First-principles data

With rev-vdW-DF2, we obtain for SbSeCl in P6₃mc a bulk elastic modulus of 25 GPa. With MEAM (force field), we obtain for Cu₁₃Pd₂ in P1̄ a bulk elastic modulus of 150 GPa. Calculations on Hg₂Zn₂MgTe₅ in Cm with PET-OMat-S (machine-learned potential) yield a bulk elastic modulus of 36 GPa. With PET-MAD-S 1.6+D3(BJ) (machine-learned potential), we obtain for HgPbCs₂Cl₆ in Fm3̄m a bulk elastic modulus of 29 GPa. Calculations on SnGa₂Rh₂ in P3̄m1 with r2SCAN yield a bulk elastic modulus of 142 GPa. Calculations on CrCs₂OBr₅ in I4mm with CHGNet 0.3.0 (machine-learned potential) yield a bulk elastic modulus of 10 GPa. With PBEsol, we obtain for Mg2GdCu in I4/mmm a bulk elastic modulus of 52 GPa. With PBEsol, we obtain for Au₅MgP in P4/mmm a bulk elastic modulus of 132 GPa. Calculations on Hf2Co2Cu in P4/mbm with r2SCAN yield a bulk elastic modulus of 159 GPa. Calculations on Ni₉Ir₂Cr in P4/mmm with r2SCAN yield a bulk elastic modulus of 216 GPa. With MACE-MPA-0 (machine-learned potential), we obtain for AuAg₃Ti₃ in Cmmm a bulk elastic modulus of 122 GPa. With PET-OMat-S+D3(BJ) (machine-learned potential), we obtain for Ga2AlAs3 in Cm a bulk elastic modulus of 69 GPa. Calculations on CoZr₄Se₈ in C2/m with PET-OMat-S (machine-learned potential) yield a bulk elastic modulus of 49 GPa. With MACE-MPA-0 (machine-learned potential), we obtain for BaLuCuCoO5 in P4mm a bulk elastic modulus of 104 GPa. With PBEsol, we obtain for scheelite WCaO₄ a bulk elastic modulus of 81 GPa. Experimentally, it has a bulk modulus of 74 GPa (scheelite, powder, ADXRD in diamond-anvil cell). Calculations on Ti2NbCo6Ni3 in R3m with SevenNet-l3i5 (machine-learned potential) yield a bulk elastic modulus of 182 GPa. With PET-OMat-S (machine-learned potential), we obtain for Ag₃Co₅ in Pmm2 a bulk elastic modulus of 132 GPa. Calculations on PdCo₃ in P6̄m2 with EAM (force field) yield a bulk elastic modulus of 178 GPa. Calculations on NiVZr₂Ge₂ in P4̄m2 with MACE-MPA-0 (machine-learned potential) yield a bulk elastic modulus of 143 GPa. With LDA, we obtain for Cd2SeTe in Pmn21 a bulk elastic modulus of 50 GPa. With r2SCAN+D3(BJ), we obtain for IrSeF in P3m1 a bulk elastic modulus of 62 GPa. With r2SCAN, we obtain for Al₃Au₄La in P4/mmm (on the lattice of LaAu4Ga3) a bulk elastic modulus of 100 GPa. With MACE-MPA-0+D3(BJ) (machine-learned potential), we obtain for Y₂S₂Se in C2/m a bulk elastic modulus of 45 GPa. With MACE-MPA-0 (machine-learned potential), we obtain for SnGe₂SiTe₈ in P4̄ a bulk elastic modulus of 14 GPa.